Measurements on W2B (I4/mcm) at ambient pressure find a volume of 12.26 Å³/atom (diffraction). We ran PET-OMat-S (machine-learned potential) on W2B (I4/mcm) (at 3 GPa) and found that its volume is 12 Å³/atom.
When CaVI4 (P2/m) is calculated with r2SCAN+rVV10 (remark: doubtful: it includes the strain energy of another functional's geometry), the energy of formation is -1.6 eV/atom.
We ran rev-vdW-DF2 on PNO₂Cl₆ (C2/m, no. 12) and found that its density is 2.297 g/cm³, its mean distance to the nearest neighbour is 1.861 Å, its lattice constant b is 6.644 Å, its β of the conventional cell is 101.0 ° and its mean distance from the Cl site to its first shell of neighbours is 2.170 Å.
We ran DFT (r2SCAN) on KH₂OCl (Pmma, no. 51) and found that its shear modulus (Hill average) is 6.14 GPa, its Young's modulus (Hill average) is 16.55 GPa, its Poisson's ratio (Hill average) is 0.347, its longitudinal speed of sound in a polycrystal is 3.964 km/s and its transverse speed of sound in a polycrystal is 1.918 km/s.
When Eu₂BiSb₂ (Immm, no. 71) is calculated with N12, the density of states within about 0.2 eV of the Fermi level is 1.065 states/eV per atom, the spin polarisation near the Fermi level is 65.05 % and the largest spin moment on one atom is 6.614 μB.
We ran DFT (r2SCAN) on V₃WCN₂ (Imm2, no. 44) (ε_biax = -2.4% in the (010) plane) and found that its volume is 10 Å³/atom.
We ran mBJ on LaGaN₂ (P3₁21, no. 152) (uniaxial [0001] strain of -2.4%) and found that its hole mass (harmonic mean over directions) is 1.536 m_e.
We ran DFT (r2SCAN) on Mg₂HgO₃ (P2/m, no. 10) and found that its density is 7.269 g/cm³, its mean distance to the nearest neighbour is 2.191 Å, its lattice constant a is 5.509 Å, its lattice constant b is 3.150 Å, its lattice constant c is 7.826 Å and its β of the conventional cell is 90.25 °.
When Mg4Hg2S5Se (P3m1) is calculated with PET-OMat-S (machine-learned potential), the lowest optical phonon at the zone centre (negative if imaginary) is 17.91 cm⁻¹.
When MgAgZn₂Te₄ (Ama2, no. 40) is calculated with vdW-DF-cx, the density of states within about 0.4 eV of the Fermi level is 0.402 states/eV per atom.
We ran HISS+SOC on Ti₂PtSiGe (Cmmm, no. 65) (remark: doubtful: it includes the strain energy of another functional's geometry) and found that its energy relative to the Pmc21 order is 6.755 meV/atom.
We ran TPSS on BaNiSn₃ (I4mm, no. 107) and found that its density of states within about 0.2 eV of the Fermi level is 0.375 states/eV per atom.
We ran DFT (r2SCAN) on Ca₂HfS₂Se₂ (I4/mmm, no. 139) and found that its energy of formation is -1.9 eV/atom.
When C₆H₁₂N₃OP (R3m, no. 160) is calculated with r2SCAN+D3(BJ), the calculated band gap is 4.4 eV.
We ran PET-MAD-S 1.6 (machine-learned potential) on InGa4AlAs6 (Pmm2) and found that its shear modulus (Hill average) is 37.36 GPa, its Young's modulus (Hill average) is 93.47 GPa, its Poisson's ratio (Hill average) is 0.251, its Vickers hardness (empirical estimate) is 5.641 GPa, its longitudinal speed of sound in a polycrystal is 4.705 km/s and its transverse speed of sound in a polycrystal is 2.713 km/s.
We ran PET-MAD-S 1.6 (machine-learned potential) on Cs2SnCl5Br (I4mm) and found that its lowest optical phonon at the zone centre (negative if imaginary) is 46.06 cm⁻¹.